Computed values

Co2Ni3 [I4/mmm] was studied in DFT-r2SCAN, where its gain of a spin spiral over the lowest collinear order equals 0.0 meV per magnetic atom, its share of a twist's cost that competing couplings take away equals 0.00 %, its angle from collinear of the spiral's nearest spins that turn equals 0.00 ° and its twist of the spin spiral equals 0 ° per nm.
As measured, FeVO4 (P-1) has an ordered moment of 4.51 μB (for Fe, the largest of three sites, along the ellipse's major axis, at 2 K, by neutron diffraction). Within r²SCAN+U, FeVO4 [I-4] is found to have a largest atomic moment of 3.78 μB, a magnetisation of 0.00 T and a lead of parallel spins over the best other order of -19.4 meV per magnetic atom.
Li10MnFe6(AsO4)(PO4)7 [P1] was studied in r²SCAN+U, where its density equals 3.53 g/cm³ and its energy above competing phases equals 22 meV/atom.
Within r²SCAN+U, Cu2Co3O5 [R3m] is found to have a calculated least direct gap of 1.57 eV.
AuTiO3 [Cmmm] was studied in DFT-HSE06, where its density equals 8.31 g/cm³.
Within r²SCAN+rVV10, Fe2Ni2PdAs4 [Cm] is found to have an energy of formation of -0.21 eV per atom.
Within DFT-r2SCAN, MgAl2SiO6 [Pnma] is found to have an energy of formation of -3.15 eV per atom.
MgScSbO5 [P-1] was studied in DFT-r2SCAN, where its volume equals 11.6 Å³ per atom.
Al3B [R-3m] was studied in DFT-r2SCAN, where its energy of formation equals 0.24 eV per atom.
Within r²SCAN+rVV10, Al5C3 [P31m] (nonmagnetic calculation) is found to have a calculated least direct gap of 0.37 eV.
Within DFT-r2SCAN, Ni2Pd3 [P4/nmm] is found to have a largest atomic moment of 1.08 μB, a magnetisation of 0.47 T, a size of the spin polarisation at Fermi level of 64 % and a lead of parallel spins over the best other order of 6 meV per magnetic atom.
Within DFT-HSE06, Sr3La3Al3Ti2ReO18 [P1] is found to have a calculated least direct gap of 2.09 eV, a density of 6.43 g/cm³ and an energy above competing phases of 18 meV/atom.
Within DFT-r2SCAN, AcBiThO6 [Imm2] is found to have a density of 9.56 g/cm³, an energy above competing phases of 201 meV/atom and a cohesive energy of 5.84 eV/atom.
Ti2Ni3As4 [P3m1] was studied in r²SCAN+rVV10, where its net moment equals 0.00 μB per atom.
Within DFT-r2SCAN, Os2TaAl [P-3m1] is found to have a bulk modulus of 284 GPa.
Within DFT-r2SCAN, Ta4V13Cr3B16 [Pmmm] (remark: the magnetic order is undecided) is found to have a largest atomic moment of 1.01 μB, a magnetisation of 0.02 T, a size of the spin polarisation at Fermi level of 5 % and a lead of parallel spins over the best other order of 0.0 meV per magnetic atom.
Within DFT-r2SCAN, Ga5Ge2Bi [R-3m] is found to have a volume of 25.4 Å³ per atom.
The (110) surface of MnCoAl2 [P4/mmm] was studied in DFT-r2SCAN, where its surface energy equals 1.98 J/m².
NiTiMoO6 [C2/c] was studied in r²SCAN+U (remark: the magnetic order is undecided), where its largest atomic moment equals 1.69 μB, its magnetisation equals 0.22 T and its lead of parallel spins over the best other order equals 0.0 meV per magnetic atom.
Within DFT-r2SCAN, La3Sn [Pm-3m] is found to have an energy of formation of -0.56 eV per atom.
MgRu5 [Cmcm] was studied in DFT-r2SCAN, where its net moment equals 0.00 μB per atom.
Cu2Mg2O3 [P-4m2] was studied in DFT-r2SCAN, where its largest atomic moment equals 0.58 μB, its magnetisation equals 0.02 T, its size of the spin polarisation at Fermi level equals 29 % and its lead of parallel spins over the best other order equals -29 meV per magnetic atom.
Within MS2, rock-salt scandium arsenide [Fm-3m] is found to have a density of 4.89 g/cm³ and a states at Fermi level of 0.12 per eV per atom.
Ti3BO [Cmcm] was studied in DFT-PBEsol, where its density equals 5.05 g/cm³, its energy above competing phases equals 26 meV/atom and its states at Fermi level equals 0.70 per eV per atom.
Mg2Cr5C3 [R-3m] (nonmagnetic calculation) was studied in DFT-r2SCAN, where its calculated band gap equals 0.00 eV.
InC2 [Immm] was studied in r²SCAN+rVV10, where its density equals 4.56 g/cm³, its energy above competing phases equals 229 meV/atom, its cohesive energy equals 5.79 eV/atom and its states at Fermi level equals 0.16 per eV per atom.
Within DFT-r2SCAN, MoCrP2 [P-6m2] is found to have a calculated band gap of 0.00 eV.
BeSc2GaZrN5 [P3m1] was studied in DFT-r2SCAN, where its volume equals 11.1 Å³ per atom.
Experimentally, MnSb (P63/mmc) has a formation enthalpy of -50 kJ/mol (298 K, thermochemical tables). hexagonal manganese antimonide was studied in DFT-r2SCAN, where its energy of formation equals -0.23 eV per atom.
LiVSiO4 [Cmcm] was studied in DFT-r2SCAN, where its shear modulus equals 83 GPa and its Young's modulus equals 211 GPa.
CeNi [Fd-3m] (nonmagnetic calculation) was studied in DFT-r2SCAN, where its volume equals 16.6 Å³ per atom.
Within DFT (LDA), MnOs2B2 [P-3m1] is found to have a gain of a non-collinear order over the lowest collinear one of 15.8 meV per magnetic atom, a gain of a non-collinear order with the crystal held of 15.8 meV per magnetic atom, a gain of a non-coplanar order over the lowest flat or collinear one of 0.0 meV per magnetic atom, a gain of the lowest order found, collinear or not, over the try's own of 98.6 meV per magnetic atom, an angle between the nearest spins that lie on no one line of 120 ° and a net moment per magnetic atom with spins free to turn of 0.00 μB.